Simulation summary

Crystal; Space group; System; Functional; Remark; Computed lowest direct bandgap [eV]; measured
tetragonal Li6S2Se; I4/mmm; -; HSE06; -; 4.384; -
KGaPo2; I4/mcm; (101) surface, 5.5 Å film; HISS; -; 2.443; -
AuTlBr4; C2/m; sheet, 1 layer; HISS+SOC; -; 2.169; -
LaPtAs; -; (110) slab, ~7 Å thick, indexed on the ordered crystal's axes; GGA-PBEsol; doubtful: the gap is so narrow that the bands may be crossed or inverted; 0.158; -
tetragonal HgZn2Te3; I-4m2; (100) facet, 8.8 Å thick film; GLLB-SC; -; 2.014; -
Ti2HgBr4; C2/m; (010) surface, 3.4 Å film; HISS; -; 2.090; -
BaMgS2; -; (001) slab, around 9 Å in thickness, indices relative to the ordered structure's axes, outermost Ba exchanged for Sr; HISS; -; 3.929; -
In3Al2PSb4; R3m; (11-20) surface, 8.8 Å film; GGA-PBEsol; -; 1.015; -
tetragonal LiBaBi; P4/nmm; -; HISS; -; 0.805; -
monoclinic MgZnSi2O6; C2/c; (001) facet, 9.9 Å thick film; HSE06; -; 4.365; -
orthorhombic Pb4Se3Te; Imm2; (100) facet, 9.3 Å thick film; HSE06; -; 0.887; -
Mg8SiSn3; Pm-3m; (111) surface, 11.5 Å film; GW (G0W0 from r²SCAN); -; 0.811; -
tetragonal Sn4GeTe5; I4; -; HSE06; -; 0.736; -
orthorhombic AgF2; Pbcn; (010) facet, 5.3 Å thick film; HISS+SOC; -; 0.570; bulk AgF2 (alpha-AgF2, Pbca): band gap 2.2 eV (ceramic, spectroscopic ellipsometry)
tetragonal MgZrN2; I41/amd; -; HISS; -; 2.190; -
Pb4SnSe2Te3; Cm; (010) surface, 8.9 Å film; HSE06; -; 1.462; -
monoclinic PdTe5; P2/m; (100) facet, 5.1 Å thick film; GGA-PBEsol; -; 0.437; -
rhombohedral Te2Se; R3m; nanosheet, number of layers: 1; TASK; -; 1.465; -
tetragonal Cs4TlCl5; I4; -; N12; -; 4.508; -
monoclinic Pb3Zn2S2Te3; Cm; (010) facet, 6.1 Å thick film; HSE06; -; 0.915; -
Ba2MgF6; -; (100) slab, ~8 Å thick, indexed on the ordered crystal's axes; HISS; -; 8.554; -
monoclinic Ba2Ag2S2Se; C2/m; -; GGA-PBEsol; -; 1.142; -
monoclinic InAl3Sb4; Cm; (010) facet, 6.6 Å thick film; HSE12; -; 0.929; -
Cd3S2Se; Fdd2; (010) surface, 18.8 Å film; LDA; -; 0.996; -